According to hybrid DFT (HSE06), β-cristobalite-type GeO2 [I-42d] has a V/N of 16.6 Å³ per atom. Experimentally, GeO2 (P42/mnm) has a volume of 9.21 Å³/atom (diffraction).
At the PET-OMat-S (machine-learned potential) level, the Rh-Ni-Ag compound RhNi₃Ag₄ [R3m] shows a single-crystal elastic constant C44 of 37.14 GPa, a Poisson's ratio (Hill) of 0.344, a longitudinal sound speed in the polycrystalline material of 4.438 km/s, a transverse elastic wave velocity in the polycrystal of 2.166 km/s and a θD from elastic constants of 296.0 K.
At the hybrid DFT (HSE06) level, the Ti-Ag compound Ti₂Ag [I4/mmm] (-0.75% axial strain in the [100] direction) shows a computed E_gap of 0.00 eV.
According to hybrid DFT (HSE06), potassium lithium zinc telluride (KLiZnTe₂) [I-4m2] has a computed E_gap of 2.48 eV.
According to PET-MAD-S 1.6 (machine-learned potential), the U-Zr compound U₂Zr [P6/mmm] has a softest optical mode frequency at q = 0 (negative if unstable) of 38.95 1/cm.
According to DFT (PBEsol), the Er-Au-Ag compound ErAuAg₄ [F-43m] (remark: not the ground state) has a magnetic moment of 0.42 μB/atom.
At the HSE06+D3 level, C₈H₂₆Al₂N₄ [P-1] (under biaxial strain of +2% in the (001) plane) shows a computed Eg^dir of 5.119 eV.
At the DD-RSH-CAM level, carbon diselenide [P4₂/mnm] shows a computed Eg^dir of 4.131 eV.